Simulation summary

## Ba3I5Cl (space group Amm2)
HSE results
calculated direct band gap: 3.95 eV

## AgHg2SbI2 (space group I-42d, no. 122)
r²SCAN results
calculated direct band gap: 0.56 eV

## LuZrO3F (space group P21)
HSE results
calculated direct band gap: 5.51 eV

## Sr3Cd6Sb4P2 (space group C2/m)
HSE results
calculated direct band gap: 0.96 eV

## ScMgSbTe (space group P3m1, no. 156)
r2SCAN+rVV10 results
calculated direct band gap: 1.03 eV

## KSbTe2 (space group Fd-3m, no. 227)
HSE results
calculated direct band gap: 1.45 eV

## Rb2LiAlF6 (space group R-3m)
HSE results
calculated direct band gap: 9.70 eV

## CaBiHg2F7 (space group P1, no. 1)
r²SCAN results
calculated direct band gap: 3.61 eV
calculated E_gap with SO coupling: 3.44 eV

## Li2SrSnS4 (space group I-42m, no. 121)
HSE results
calculated direct band gap: 3.66 eV
expt.: band gap 3.1 eV (powder, optical absorption edge)

## Cs2TlBiF6 (space group Fm-3m)
HSE results
calculated direct band gap: 3.76 eV

## Se5S (space group C2/c)
HSE results
calculated direct band gap: 0.70 eV

## HfZrSeS5 (space group Pm, no. 6)
HSE results
calculated direct band gap: 1.40 eV